Q: What does HSE03 give for InSiTe3 (space group P-31m) (+2.4% isotropic strain within the (0001) plane)?
A: The computed energy gap is 0.83 eV.

Task: estimate the BLYP result for ScAu4In (space group Cmmm) (in the YAu4In lattice).
Answer: computed energy gap 0.00 eV

Task: estimate the HSEsol result for Hg4ZnS3Se2 (space group R3m) (in the Cd4ZnS3Se2 lattice).
Answer: computed energy gap 0.27 eV

Task: estimate the optB86b-vdW result for Bi2Sb2SSeTe4 (space group Cm) ([001] axis strained by +2%, remaining dimensions unchanged).
Answer: computed energy gap 0.41 eV

Q: What does DD-RSH-CAM give for Sc3YO6 (space group R-3)?
A: The computed energy gap is 7.40 eV.

Task: estimate the HSE06 hybrid DFT result for TaRhAuMn (space group I-4m2).
Answer: computed energy gap 0.00 eV

Task: estimate the HLE17 result for TiReS3Se (space group P3m1).
Answer: computed energy gap 0.00 eV

Q: What does r2SCAN meta-GGA give for CsVTe3 (space group C222_1)?
A: The computed energy gap is 0.00 eV.

Task: estimate the HSE06 hybrid DFT result for TaNb5Ir2 (space group I4/mmm).
Answer: computed energy gap 0.00 eV

Q: What does HSE06 hybrid DFT give for MgAlGaSnAs4 (space group I-4) (external pressure of 2 GPa)?
A: The computed energy gap is 1.70 eV.

Task: estimate the r2SCAN meta-GGA result for Co2Ag3 (space group R-3m).
Answer: computed energy gap 0.00 eV

Q: What does DD-RSH-CAM give for TlCuAgInCl6 (space group R3)?
A: The computed energy gap is 5.06 eV.

In experiments on unstrained MgTiO3 (geikielite, R-3), the band gap is 3.7 eV.
Q: What does HSE06 hybrid DFT give for LiNbO3-type magnesium metatitanate (space group R3c) (uniaxial strain ε = -1.5% along [0001])?
A: The computed energy gap is 5.05 eV.

Task: estimate the HSE06 hybrid DFT result for Y6AlSnC2 (space group Fm-3m).
Answer: computed energy gap 0.00 eV

Q: What does DFT (PBEsol) give for HgSnSbBi (space group R3m)?
A: The computed energy gap is 0.00 eV.

In the lab, PdSeO3 (P21/m) shows an optical gap of 2.71 eV (nanostructure, 2 layers, UV-vis absorption).
Task: estimate the HSE06 hybrid DFT result for PdSeO3 (space group P21/m).
Answer: computed energy gap 2.83 eV

Q: What does DFT (PBEsol) give for ScHfAl (space group P4/nmm)?
A: The computed energy gap is 0.00 eV.

Q: What does HSE06 hybrid DFT give for GaB3N4 (space group P-43m)?
A: The computed energy gap is 5.02 eV.

As measured, unstrained Cu3AsS4 (enargite, Pmn21) has a band gap of 1.28 eV.
Task: estimate the HSE06 hybrid DFT result for Cu3AsS4 (space group P-43m) (uniaxial strain ε = -1% along [110]) (remark: doubtful).
Answer: computed energy gap 0.37 eV

Q: What does DFT (PBEsol) give for Ge5Si7 (space group P3m1)?
A: The computed energy gap is 0.36 eV.

Q: What does DFT (PBEsol) give for aluminum thiophosphate (space group I-4) (+1.5% isotropic strain within the (001) plane)?
A: The computed energy gap is 2.13 eV.

Task: estimate the B3PW91 result for CuAl2Se3I (space group Cm).
Answer: computed energy gap 2.67 eV

Task: estimate the HSE06 hybrid DFT result for Ti4RhAg (space group P4/mmm).
Answer: computed energy gap 0.00 eV

Task: estimate the r2SCAN-L result for Hf3SiO8 (space group P-43m).
Answer: computed energy gap 4.47 eV